First-principles data

crystal; space group; case; experiment; method; remark; result
beta-Si3N4; -; P63 starting geometry; static permittivity = 7.9 (ceramic, hot-pressed, at 10 GHz); DFT-PBE; -; ε(0) 8
Al3PAs2; Imm2; on the lattice of Ga3PAs2; -; B3LYP; -; computed lowest direct band-gap energy E_dir 2.941 eV
Pb2Zn3S4Se; No. 160; -; -; DFT-r2SCAN; doubtful: it includes the strain energy of another functional's geometry; E_form -0.7 eV/atom
Co5Cu; No. 189; -; -; DFT-PBEsol; -; "density of states within about 0.2 eV of the Fermi energy 0.731 states/eV per atom; spin polarisation in the vicinity of the Fermi level -58.50 %; largest atomic spin magnetic moment 1.686 Bohr magnetons"
BiPO4; No. 141; -; BiPO4 (P21/c): optical gap = 3.8 eV (from a Tauc plot for an indirect gap, at an unstated temperature, by diffuse reflectance, on a powder); DFT-PBEsol; -; computed energy gap 4.5 eV
WMoS2Se2; No. 6; (001) biaxial strain, ε_∥ = -4.5%, ε_⊥ = 0; WMoS2Se2 (alloy, P63/mmc): optical gap = 1.74 eV (nanostructure, UV-Vis absorbance); GW (G0W0 from PBE); doubtful; computed lowest direct band-gap energy E_dir 1.491 eV
PbCdSe2; Cm; -; -; DFT-PBEsol; -; atomic volume 25 A^3/atom
GdNiGe; No. 62; -; -; PBE+U; -; "lattice parameter a 7.051 Å; length of lattice vector b 4.277 Å; cell parameter along the c axis 7.303 Å"
TaO2F; No. 131; 4.5 GPa; TaO2F (perovskite-type with empty A site, Pm-3m) at ambient pressure: band gap = 4.1 eV (powder, diffuse reflectance); HSE06@PBE; -; computed lowest direct band-gap energy E_dir 4.417 eV
TaTiRu2; No. 123; -; -; rSCAN; -; Fermi velocity averaged over the Fermi surface 3.432 10⁵ m/s
Ge2SbAsTe5; No. 156; (0001) biaxial strain, ε_∥ = +1.6%, ε_⊥ = 0; -; rev-vdW-DF2; -; computed lowest direct band-gap energy E_dir 0.387 eV
SnGe7; No. 25; -; -; PBE+rVV10L; -; density of states within about 0.2 eV of the Fermi energy 0.047 states/eV per atom
InGa2AlP4; No. 8; -; -; DFT (LDA); -; computed energy gap 1.2 eV
TiMoN2; No. 156; -; -; DFT-PBE; -; computed energy gap 0.0 eV
Ca3Cu2NiSn3; No. 44; -; -; DFT-PBE; -; "lattice parameter a 4.580 Å; length of lattice vector b 22.09 Å; cell parameter along the c axis 7.883 Å"
Ni3Fe; No. 139; -; -; MEAM (force field); -; relative total energy (R-3m phase taken as zero) -60.75 meV/atom
YRu3Si2; No. 191; -; -; r2SCAN+rVV10; -; computed energy gap 0.0 eV
LiAgCl2; No. 123; -; -; DFT-PBEsol; -; computed lowest direct band-gap energy E_dir 3.600 eV
Bi4MnFe7O18; No. 1; -; -; PBE+U; -; E_form -1.7 eV/atom
SrBeTiPb2; P4/nmm; on the lattice of CaBeTiPb2; -; DFT-PBEsol; -; "density of states within about 0.2 eV of the Fermi energy 0.620 states/eV per atom; spin polarisation in the vicinity of the Fermi level -20.60 %; largest atomic spin magnetic moment 0.822 Bohr magnetons"
LiBiTi2O6; R3; -1% biaxial strain in the (0001) plane; -; r2SCAN+SOC; -; computed energy gap 3.0 eV
beta-Sn3N4; No. 176; -; -; DFT-PBE; without LO-TO splitting; highest phonon wavenumber at q = 0 (without LO–TO splitting) 733 cm^-1
CaZrO3; No. 156; -2% (0001) biaxial strain; -; rigid-ion Morse (force field); -; "strain-induced change in total energy 13.00 meV/atom; average in-plane stress (tensile positive) -8.398 GPa"
YPdSn; No. 216; -; -; MACE-MPA-0 (machine-learned potential); -; E_form -0.9 eV/atom